According to PBEsol, BaPbSSe in R3m has a calculated minimum direct band gap of 1.613 eV. According to r²SCAN+D3(BJ), Cu2CaGeTe4 in I-42m has a calculated minimum direct band gap of 0.913 eV. At the HISS level, InAl3P3As in P3m1 shows a calculated minimum direct band gap of 2.799 eV. Experiment gives MgGeN2 (Pna21) a band gap of 4.28 eV (film, optical transmittance). According to r²SCAN50, magnesium germanium nitride in R3m (-0.5% strain applied along the [0001] axis) has a calculated minimum direct band gap of 4.689 eV, a strain-induced change in total energy of 0.343 meV atom⁻¹ and an axial stress under uniaxial loading (tensile positive) of -1.680 GPa. According to HSE06, Si2GeSn in R3m (+1.6% biaxial strain in the (0001) plane) has a calculated minimum direct band gap of 0.387 eV. According to M06-SX, FrNa2AsO4 in I-42m has a calculated minimum direct band gap of 5.046 eV. According to HSE06, MgBeCd4Se2Te4 in C2 (+1% strain applied along the [010] axis) has a calculated minimum direct band gap of 1.740 eV. At the HISS level, barium hexafluorosilicate in R-3m (+1% strain applied along the [0001] axis) shows a calculated minimum direct band gap of 11.38 eV, a strain-induced change in total energy of 0.442 meV atom⁻¹ and an axial stress under uniaxial loading (tensile positive) of 1.054 GPa. At the HSE06 level, Cd2SnSiP4 in I-4 shows a calculated minimum direct band gap of 1.968 eV. According to HSE06, calcium hexafluoroplumbate in Fm-3m has a calculated minimum direct band gap of 5.975 eV. According to HSE06, Cs2PbBr2At2 in I4/mmm (at 1.5 GPa) has a calculated minimum direct band gap of 2.473 eV. In experiments on unstrained GeO2 (rutile, P42/mnm), the optical gap is 5.35 eV (direct-allowed transition). According to r²SCAN-L, rutile germanium dioxide in P42/mnm (+2% strain applied along the [110] axis) has a calculated minimum direct band gap of 1.699 eV.